DFT results

When Pca2₁ HfO₂ with 12.5% Ti on the cation sites ((111) film at 0% biaxial strain, one quasi-random Hf28Ti4O64 cell) is calculated with r2SCAN+rVV10 (remark: not checked against measurements), the lattice parameter a is 5.216 angstrom, the b-axis lattice constant is 4.973 angstrom and the c-axis lattice constant is 5.015 angstrom.
We ran r2SCAN meta-GGA on Al–Ti co-doped polar o-phase HfO₂ (Pca2_1) with Al on 12.5% and Ti on 6.25% of cation sites, compensated by vacancies on 3.12% of O sites (stress-free, one quasi-random Hf26Al4Ti2O62 cell) (remark: not checked against measurements; the polar phase is strongly distorted) and found that its lattice parameter a is 5.245 angstrom, its b-axis lattice constant is 4.962 angstrom and its c-axis lattice constant is 5.040 angstrom.
We ran DFT-LDA on magnesium- and titanium-codoped wurtzite GaN, with 8.33% and 8.33% of cation sites occupied, respectively ((0001) film at -2% biaxial strain, one quasi-random Ga40Mg4Ti4N48 cell) (remark: not checked against measurements) and found that its lattice parameter a is 3.115 angstrom and its c-axis lattice constant is 5.201 angstrom.
When Al–Ce co-doped polar o-phase HfO₂ (Pca2_1) with Al on 12.5% and Ce on 6.25% of cation sites, compensated by vacancies on 3.12% of O sites (stress-free, one quasi-random Hf26Al4Ce2O62 cell) is calculated with HSE06 hybrid DFT (remark: not checked against measurements; the polar phase is strongly distorted), the lattice parameter a is 5.257 angstrom, the b-axis lattice constant is 4.992 angstrom and the c-axis lattice constant is 5.072 angstrom.
We ran r2SCAN+rVV10 on wurtzite AlN with In on 16.7% of the cation sites (stress-free, one quasi-random Al40In8N48 cell) (remark: not checked against measurements) and found that its lattice parameter a is 3.172 angstrom and its c-axis lattice constant is 5.101 angstrom.
We ran r2SCAN meta-GGA on the wurtzite polymorph of GaN ((0001) film at -3% biaxial strain) (remark: not checked against measurements) and found that its lattice parameter a is 3.088 angstrom and its c-axis lattice constant is 5.260 angstrom.
When ZrNi₂Si₂ (I4/mmm, #139) is calculated with DFT (PBEsol), the lattice parameter a is 3.7296 angstrom and the c lattice constant is 9.6383 angstrom. Experimentally, it has a = 3.75, c = 9.68 Å (diffraction).
We ran RPBE on Mg (I4/mmm) (remark: the lattice has imaginary phonons at 295 K in one or more functionals) and found that its lattice parameter a is 3.6777 angstrom and its c lattice constant is 3.5011 angstrom.
When wurtzite Al0.67Sc0.33N with Ga on 16.7% of the cation sites ((0001) film at -1% biaxial strain, one quasi-random Al24Sc16Ga8N48 cell) is calculated with DFT-LDA (remark: not checked against measurements), the lattice parameter a is 3.217 angstrom and the c-axis lattice constant is 5.050 angstrom.
When cobalt disilicide (CoSi₂) (Fm3̄m, #225) (fluorite-type structure, under a constant hydrostatic tension of 2 GPa) is calculated with RPBE, the lattice parameter a is 5.407 angstrom. As measured, CoSi2 (CaF2 type, Fm-3m) at ambient pressure has a = 5.37 Å.
When C14 ScOs₂ is calculated with r2SCAN meta-GGA, the lattice parameter a is 5.181 angstrom and the c lattice constant is 8.526 angstrom. Experiment gives it a = 5.188, c = 8.505 Å (MgZn2 type (C14)).
We ran r2SCAN meta-GGA on Ba₅Al₅Sn (P6̄m2, #187) and found that its lattice parameter a is 6.083 angstrom and its c lattice constant is 11.199 angstrom. When it is measured, a = 6.051, c = 11.09 Å (diffraction).
We ran r2SCAN meta-GGA on rutile iridium(IV) oxide and found that its lattice parameter a is 4.488 angstrom and its c lattice constant is 3.161 angstrom. In experiments on it, a = 4.498, c = 3.154 Å (tetragonal).
When AlN with dual cation substitution by Zn (6.25%) and Mo (2.08%) in the layered-hexagonal (h-BN-type) phase, layers held planar (stress-free, one quasi-random Al44Zn3MoN48 cell) is calculated with r2SCAN meta-GGA (remark: not checked against measurements), the lattice parameter a is 3.301 angstrom and the c-axis lattice constant is 4.199 angstrom.
When polar orthorhombic (Pca21) Hf0.5Zr0.5O2 with Ba on 6.25% of the cation sites and compensating vacancies on 3.12% of the O sites ((001) film at -2% biaxial strain, one quasi-random Hf15Zr15Ba2O62 cell) is calculated with r2SCAN+rVV10 (remark: not checked against measurements), the lattice parameter a is 5.191 angstrom, the b-axis lattice constant is 4.934 angstrom and the c-axis lattice constant is 5.190 angstrom.
We ran DFT-LDA on perovskite SrTiO3 with 2 Nd for Sr and 1 Sr vacancy in 4 formula units (lowest arrangement found, stress-free, space group Cm, pseudocubic axes a ≤ b ≤ c) (remark: not checked against measurements) and found that its lattice parameter a is 3.782 angstrom, its b-axis length is 3.830 angstrom, its c lattice parameter is 3.836 angstrom, its formula-unit volume is 55.57 Å³, its average cation–anion–cation bond angle between linked octahedra is 162.0 deg and its maximum deviation of the cell angles from 90° is 0.1 deg.